{"compound": "orthorhombic Ag2GaAlO4", "space_group": "#58", "method": "GGA-PBEsol", "lowest ω_opt(Γ) (< 0 if imaginary) [1/cm]": 42.66}
{"compound": "tetragonal ZrTiGe2Sb2", "space_group": "#99", "method": "PET-MAD-S 1.6 (machine-learned potential)", "formation energy [eV atom⁻¹]": -0.54}
{"compound": "hexagonal MgGeN2", "space_group": "#194", "system": "on the lattice of FeGeN2", "method": "r²SCAN", "density of states within about 0.2 eV of the Fermi energy [states/eV per atom]": 0.582}
{"compound": "3R-WSe2", "system": "+0.5% biaxial strain in the (0001) plane", "method": "rev-vdW-DF2", "unit-cell edge length a [angstrom]": 3.318, "unit-cell edge length c [angstrom]": 19.58, "density [g/cm3]": 9.124, "mean NN distance [angstrom]": 2.541, "minimum first-shell coordination distance d_min of Se [angstrom]": 2.541, "maximum distance from Se to its first-shell neighbors [angstrom]": 2.542, "experiment": "unstrained WSe2 (hexagonal, P63/mmc): density = 9.2 g/cm³ (298 K)"}
{"compound": "orthorhombic Hf4N4SO", "space_group": "#65", "method": "r²SCAN", "remark": "doubtful", "effective mass of electrons [m_0]": 0.36}
{"compound": "tetragonal BaNiPF", "space_group": "#129", "method": "MACE-MPA-0 (machine-learned potential)", "remark": "doubtful: it relaxed to a cell whose proportions differ from the given one's by over 8%", "lowest ω_opt(Γ) (< 0 if imaginary) [1/cm]": 62.71}
{"compound": "tetragonal TiCr5Ga2", "space_group": "#115", "method": "GGA-PBEsol", "lowest ω_opt(Γ) (< 0 if imaginary) [1/cm]": 121.5}
{"compound": "NaGaSe2", "space_group": "P-3m1", "method": "GGA-PBEsol", "cell volume per atom [A^3/atom]": 21.4}
{"compound": "HfZrCo2Zn", "space_group": "C2", "method": "PET-OMat-S (machine-learned potential)", "cell volume per atom [A^3/atom]": 15.7}
{"compound": "Mg3CdCu2", "space_group": "P4/mmm", "method": "GGA-PBEsol", "bulk modulus B_0 [GPa]": 65}
{"compound": "cubic Ba2RuAlO6", "space_group": "#225", "method": "r²SCAN+SOC", "remark": "not the ground state", "magnetic moment per atom [μB/atom]": 0.30}
{"compound": "Ca4MgSe5", "space_group": "R-3m", "method": "DD-RSH-CAM+SOC", "calculated E_g (direct) [eV]": 4.141}
{"compound": "Cs3RbAu2As2", "space_group": "Pm", "method": "r²SCAN", "density [g/cm3]": 5.902, "mean NN distance [angstrom]": 3.083, "unit-cell edge length a [angstrom]": 6.560, "unit cell dimension b [angstrom]": 6.750, "unit-cell edge length c [angstrom]": 6.929, "angle β between the conventional lattice vectors a and c [degrees]": 109.5}
{"compound": "stannite Cu2ZnGeSe4", "space_group": "#121", "system": "+1% biaxial strain in the (001) plane", "method": "HISS", "cell volume per atom [A^3/atom]": 22.0, "experiment": "unstrained Cu2ZnGeSe4 (I-42m): volume = 21.73 Å³/atom (diffraction)"}
{"compound": "monoclinic La3YTeSe3At4", "space_group": "#8", "method": "r²SCAN+D3(BJ)", "effective mass of electrons [m_0]": 1.94}
{"compound": "rhombohedral Ta3Mn2", "space_group": "#166", "method": "SCAN", "density of states within about 0.2 eV of the Fermi energy [states/eV per atom]": 0.516}
{"compound": "orthorhombic Rb2K3AgO2Te", "space_group": "#25", "method": "AM05", "ΔE_mix vs. P4/mmm Rb5AgO2Te and P4/mmm K5AgO2Te [meV per atom]": 3.155}
{"compound": "hexagonal Y3PdIn2Al3", "space_group": "#189", "method": "GGA-PBEsol", "remark": "without LO-TO splitting", "highest optical phonon frequency at Γ [1/cm]": 313}
{"compound": "Ga2Al3P2As3", "space_group": "R3m", "method": "r²SCAN", "cell volume per atom [A^3/atom]": 21.8}
{"compound": "rhombohedral Na3HgF6", "space_group": "#146", "method": "WC", "remark": "doubtful: the average over energy may be far from the value at the Fermi level itself, and can even change the other way", "density of states within about 0.2 eV of the Fermi energy [states/eV per atom]": 1.022}
{"compound": "hexagonal YCsO2", "space_group": "#194", "method": "MS-PBEl", "cell volume per atom [A^3/atom]": 21.2}
{"compound": "tetragonal Cd4ZnSeTe4", "space_group": "#119", "method": "Stillinger-Weber (force field)", "cell volume per atom [A^3/atom]": 31.5}
{"compound": "tetragonal MgAuZn2Se4", "space_group": "#121", "method": "BLYP", "calculated electronic band gap [eV]": 0.00}
{"compound": "tetragonal Cd5STe4", "space_group": "#82", "system": "+3.38% shear strain between [001] and [110]", "method": "GGA-PBEsol", "strain energy [meV per atom]": 2.363, "shear stress σ_s [GPa]": 0.702}
{"compound": "rhombohedral NaLi2SbBr6", "space_group": "#148", "method": "r²SCAN", "effective mass of electrons [m_0]": 0.94}
{"compound": "tetragonal Hf2Au3Cu", "space_group": "#99", "method": "OFR2", "density of states within about 0.2 eV of the Fermi energy [states/eV per atom]": 0.491}
{"compound": "rhombohedral KSrP", "space_group": "#166", "method": "PBE0-1/3", "calculated electronic band gap [eV]": 2.24}
{"compound": "Cd5SSe4", "space_group": "R3m", "method": "BLYP+U", "cell volume per atom [A^3/atom]": 30.9}
{"compound": "CaTiNbIr2", "space_group": "I-4m2", "method": "vdW-DF-C09", "cell volume per atom [A^3/atom]": 19.6}
{"compound": "scheelite-type YVO4", "space_group": "I41/a", "method": "PET-OMAD-S (machine-learned potential)", "remark": "without LO-TO splitting", "highest optical phonon frequency at Γ [1/cm]": 818, "experiment": "highest zone-centre phonon = 829 cm⁻¹ (Raman)"}
{"compound": "ZnO", "space_group": "I4/m", "method": "DFT-LDA", "cell volume per atom [A^3/atom]": 13.6, "experiment": "ZnO (P63mc): volume = 11.90 Å³/atom (293 K, diffraction)"}
{"compound": "TiRu7", "space_group": "P-6m2", "method": "BEEF-vdW", "calculated electronic band gap [eV]": 0.00}